DFT results

GeSb4Te4 [P-3m1, trigonal] was studied in r²SCAN+rVV10, where its computed bandgap energy equals 0.0 eV. Within GW (G0W0 from LDA), PbSnO2 [P4mm, tetragonal] is found to have a computed bandgap energy of 1.3 eV. VZr [Pm-3m] was studied in PBE+rVV10L, where its DOS within ~0.4 eV of EF equals 1.149 states/eV per atom and its max. atomic spin moment ms equals 1.941 μB. Experiment gives GeSb2Te4 (phase not stated) a formation enthalpy of -92 kJ/mol. Within PBE, GST-124 (GeSb2Te4) [I-4m2, tetragonal] is found to have a formation energy of 0.0 eV atom⁻¹. Ge2N2O [Cmc21] (+1.5% biaxial strain in the (001) plane, other dimensions held) was studied in PBE, where its effective mass of electrons equals 0.30 m_0. Within LDA, aluminium telluride (Al2Te3) [R3, rhombohedral] is found to have an effective mass of electrons of 0.29 m_0. Within r2SCAN, TiNb7 [P2/m] (on the lattice of TiMo7) is found to have a mean NN distance of 2.705 Å and an average distance from the Nb site to its 8 nearest neighbors of 2.732 Å. Within r2SCAN, LaYH6O6 [P-6, hexagonal] (-2.4% biaxial strain parallel to (0001)) is found to have a cell length a of 6.259 Å, a length of lattice vector c of 3.742 Å, a crystallographic density Dx of 4.315 g/cm3, a mean NN distance of 1.175 Å, a shortest center-to-vertex distance in the La coordination polyhedron of 2.484 Å and a longest La–neighbour distance in the first coordination sphere of 2.556 Å. In experiments on Na3P (P63/mmc), the bulk modulus is 26.5 GPa (hexagonal Na3As-type, powder, 300 K, XRD pressure-volume data). Within PBE, hexagonal Na3P [P63/mmc] is found to have a compression modulus of 25 GPa. PbCaSn2O6 [P4/mmm, tetragonal] was studied in PBE, where its effective mass of electrons equals 0.23 m_0. K3Li3Bi2 [P-6m2] was studied in r²SCAN+D3(BJ), where its formation energy equals -0.4 eV atom⁻¹. ZrTiC2 [R-3m] was studied in LDA, where its formation energy equals -0.9 eV atom⁻¹. Within PBEsol, GeSi3O8 [Cmmm, orthorhombic] (+0.5% biaxial strain parallel to (001)) is found to have a static dielectric constant of 12. Within PBEsol, Hf3TiO8 [P-43m, cubic] is found to have a cell length a of 5.014 Å, a crystallographic density Dx of 9.370 g/cm3 and a mean NN distance of 1.988 Å. A 2D sheet of Al2SeS was studied in PBE+D3(BJ) (remark: doubtful), where its electron affinity χ equals 4.0 eV. B11 ZrAg [P4/nmm] was studied in PBEsol, where its DOS within ~0.2 eV of EF equals 0.562 states/eV per atom and its Fermi-surface average of vF equals 4.781 10⁵ m/s. Within PBE, Sr2CoMnO5 [P4/mmm, tetragonal] is found to have a volume per atom of 13 Å^3/atom. PtNi2Si6 [P-3m1, trigonal] was studied in SevenNet-0 (machine-learned potential), where its volume per atom equals 14 Å^3/atom. GeCSi6 [Pm] (-1.5% biaxial strain in the (001) plane) was studied in revPBE, where its DOS within ~0.2 eV of EF equals 0.110 states/eV per atom. fluorite-type PtSn2 was studied in PBEsol, where its softest optical mode frequency at q = 0 (negative if unstable) equals 135.9 cm^-1. Ni3Sn2Bi2 [Cm, monoclinic] was studied in PBE, where its softest optical mode frequency at q = 0 (negative if unstable) equals 73.54 cm^-1. In the lab, SiC (phase not stated) shows an electron mass of 0.6 m_e (mean value). Within PBE, 8H-carborundum [P6_3mc, hexagonal] is found to have an effective mass of electrons of 0.38 m_0. Experimentally, unstrained TaRu (P4/mmm) has a volume of 15.96 Å³/atom (diffraction). Within PBE, β′-TaRu (+2% biaxial strain parallel to (110)) is found to have a volume per atom of 16 Å^3/atom. RbFe2Se3 [Cmcm, orthorhombic] (at the lattice parameters of CsFe2Se3) was studied in HSEsol, where its net spin moment equals 1.5 μB per atom. Within r2SCAN, Zr2WMo3N6 [P3m1] (-1% biaxial strain in the (11-20) plane) is found to have a cell length a of 2.903 Å, a length of lattice vector c of 17.25 Å, a crystallographic density Dx of 9.648 g/cm3, a mean NN distance of 2.185 Å, a shortest center-to-vertex distance in the N coordination polyhedron of 2.157 Å and a longest N–neighbour distance in the first coordination sphere of 2.312 Å. SiGe [P-6m2, hexagonal] (biaxially strained by -1.5% in the (10-10) plane, cell otherwise fixed) was studied in PBEsol, where its total energy per atom referenced to zero strain equals 6.546 meV per atom and its mean in-plane normal stress in the tension-positive convention equals -3.338 GPa. ZnIn2P2I2 [R3m, rhombohedral] was studied in rVV10, where its volume per atom equals 31 Å^3/atom. Within PBEsol, InGaSb2 [P3m1, trigonal] (biaxially strained by +2% in the (0001) plane, cell otherwise fixed) (remark: without LO-TO splitting) is found to have a highest Γ-point phonon frequency of 197 cm^-1. face-centered cubic rhenium was studied in LAK, where its DOS within ~0.2 eV of EF equals 0.744 states/eV per atom, its Fermi-surface average of vF equals 7.782 10⁵ m/s, its free-carrier plasma energy averaged over all directions equals 9.284 eV and its direction-averaged ρλ equals 4.949 10⁻¹⁶ Ω m². LiMgPdSn-type RuFeCoSi was studied in WC, where its Fermi-surface average of vF equals 3.208 10⁵ m/s and its max. atomic spin moment ms equals 2.878 μB. Within r2SCAN, Pb2SiGeO8 [Pm, monoclinic] (remark: doubtful: it includes the strain energy of another functional's geometry) is found to have a formation energy of -1.5 eV atom⁻¹. Ba4SbNbS8 [C2/m, monoclinic] (+2.4% strain applied along the [010] axis) was studied in PBE (remark: doubtful), where its DOS within ~0.4 eV of EF equals 0.183 states/eV per atom and its total energy per atom referenced to zero strain equals 3.900 meV per atom.